First-principles data

Within r2SCANh, Lu6UO12 (space group R-3) is found to have a theoretical E_gap of 2.93 eV.

Experiment gives C5H5BrNO4Re (P-1) at ambient pressure a volume of 12.58 Å³/atom (293 K, diffraction). C₅H₅BrNO₄Re (space group P1̄) (at 3 GPa) was studied in rVV10, where its volume equals 10.8 Å³/atom.

CrRu2ZnCd (space group Pmmn) was studied in PBEsol, where its theoretical E_gap equals 0.00 eV.

Within r2SCAN, HoAs₂O₄I (space group P4/mmm) is found to have a N(E) within ~0.2 eV of EF of 0.053 states/eV per atom, a spin polarization near EF of -0.02 % and a maximum spin magnetic moment on a single atom of 3.885 Bohr magnetons.